Task: estimate the SCAN result for B6O in R-3m.
Answer: unit-cell parameter a 5.361 Å and c-axis length 12.256 Å
In the lab, it shows a = 5.385, c = 12.32 Å (rhombohedral, alpha-boron related, hexagonal setting, powder X-ray diffraction).

Task: estimate the B3LYP result for c-Zr3N4 in I-43d.
Answer: E_f -1.6 eV atom⁻¹

Q: What does HSE06 give for beta-silver(I) molybdate?
A: The average volume per atom is 15 Å3/atom.
Measurements on it find a volume of 14.45 Å³/atom (298 K, diffraction).

Task: estimate the vdW-DF2 result for CaCu5-type LaNi5 in P6/mmm.
Answer: c33 205 GPa, c44 46.2 GPa and c66 34.5 GPa
Experiment gives it a C33 of 230 GPa (hexagonal) and a C44 of 59.9 GPa (hexagonal).

Task: estimate the HSEsol result for hexagonal close-packed thulium (remark: 4f moments left out).
Answer: Tm spin moment 0.36 Bohr magnetons
As measured, it has an ordered moment of 7 μB (hexagonal, for Tm, neutron diffraction).

Q: What does BLYP give for sulfate of potash (K₂SO₄) in Pnma?
A: The c33 is 37.2 GPa, the c44 is 5.6 GPa and the c66 is 15.8 GPa.

Task: estimate the r²SCAN+D3 result for rhombohedral bismuth iodide.
Answer: average volume per atom 44 Å3/atom
When BiI3 (R-3) is measured, the volume is 42.23 Å³/atom (diffraction).

Task: estimate the r²SCAN+rVV10 result for monoclinic copper germanium sulphide.
Answer: average volume per atom 18 Å3/atom

Q: What does vdW-DF-cx give for hexagonal yttrium disilicide?
A: The average volume per atom is 19 Å3/atom.
As measured, it has a volume of 17.71 Å³/atom (diffraction).

Q: What does PBEsol give for olivine LMP?
A: The Mn spin moment is 4.06 Bohr magnetons.
Experiment gives it an ordered moment of 5.2 μB (olivine, for Mn, neutron diffraction).

Task: estimate the LAK result for K₃B₆O₁₀Br in R3m.
Answer: average volume per atom 13 Å3/atom
Measurements on it find a volume of 13.08 Å³/atom (293 K, diffraction).

Task: estimate the r2SCAN result for YRh₂ in Fd3̄m.
Answer: E_f -0.8 eV atom⁻¹
As measured, it has a formation enthalpy of -196 kJ/mol (by direct-synthesis calorimetry).

Task: estimate the optB88-vdW result for ScPd in Pm-3m.
Answer: unit-cell parameter a 3.298 Å
Measurements on it find a = 3.282 Å (CsCl type).

Q: What does HSE06 give for ferrosilite (iron(II) metasilicate) in Pbca (remark: in its own antiferromagnetic order)?
A: The total magnetic moment per atom is 0.0 μB per atom.

Task: estimate the PBE+D3 result for Ti2Ag in I4/mmm.
Answer: average volume per atom 17 Å3/atom

Q: What does PBE0 give for sillenite-type bismuth silicon oxide?
A: The E_f is -1.3 eV atom⁻¹.

Q: What does HSE06 with spin-orbit coupling give for Zn₂MoO₄(TeO₃) in P2₁ (based on the r2SCAN crystal structure)?
A: The calculated bandgap energy is 4.8 eV.

Task: estimate the BLYP result for fcc metallic rhodium.
Answer: longitudinal acoustic velocity (v_L) 5.73 km s⁻¹, speed of sound (shear) 3.24 km s⁻¹ and Debye temp. 436 K
Experimentally, it has a longitudinal speed of sound of 6 km/s, a transverse speed of sound of 3470 m/s and a Debye temperature of 478 K (from elastic constants).

Task: estimate the revPBE+D3 result for K₂CuIn₃Se₆ in C2/c (remark: it relaxed far from the starting structure).
Answer: E_f -0.7 eV atom⁻¹

Task: estimate the LDA result for ilmenite NiTiO3 in R-3.
Answer: unit-cell parameter a 4.947 Å and c-axis length 13.335 Å
Experimentally, it has a = 5.044, c = 13.819 Å (ilmenite).

Task: estimate the r²SCAN0 result for CsInCl3 in I4/m.
Answer: unit-cell parameter a 17.075 Å and c-axis length 11.089 Å

Task: estimate the vdW-DF2 result for Na₂Zn₃(SeO₃)₄ in C2/c.
Answer: E_f -1.3 eV atom⁻¹

Q: What does MS2 give for antifluorite diberyllium boride?
A: The unit-cell parameter a is 4.556 Å.
As measured, it has a = 4.67 Å (cubic).

Task: estimate the revTPSS result for AgBiP₂Se₆ in R3̄.
Answer: average volume per atom 27 Å3/atom
In the lab, it shows a volume of 25.30 Å³/atom (293 K, diffraction).

Task: estimate the optB88-vdW result for trieuropium tetrasulfide (Eu₃S₄) in I4̄3d.
Answer: unit-cell parameter a 8.559 Å
As measured, it has a = 8.314 Å (diffraction).

Task: estimate the optB86b-vdW result for cubic sodium chlorate.
Answer: average volume per atom 14 Å3/atom
Measurements on NaClO3 (P213) find a volume of 14.12 Å³/atom (diffraction).

Q: What does revTPSS give for magnesite (MgCO3) in R-3c?
A: The average volume per atom is 9 Å3/atom.
Experiment gives it a volume of 9.31 Å³/atom (diffraction).

Q: What does AM05 give for iron(II) aluminate spinel (remark: in its own antiferromagnetic order)?
A: The total magnetic moment per atom is 0.0 μB per atom.

Q: What does PBE0 give for Ba2YInTe5 in Cmc21 (on the r2SCAN+rVV10 structure)?
A: The calculated bandgap energy is 2.0 eV.
In experiments on it, the band gap is 1.36 eV (powder, diffuse reflectance).

Task: estimate the r2SCAN result for C40 chromium disilicide.
Answer: unit-cell parameter a 4.362 Å and c-axis length 6.310 Å
In the lab, it shows a = 4.45 Å (C40).

Q: What does RPBE give for orthorhombic silicon monophosphide (remark: it relaxed far from the starting structure)?
A: The E_f is -0.2 eV atom⁻¹.
Experimentally, it has a formation enthalpy of -62 kJ/mol, or -0.321 eV/atom (298 K, relative to white phosphorus).

Task: estimate the optB86b-vdW result for bixbyite indium sesquioxide.
Answer: c33 230 GPa, c44 58.1 GPa and c66 58.1 GPa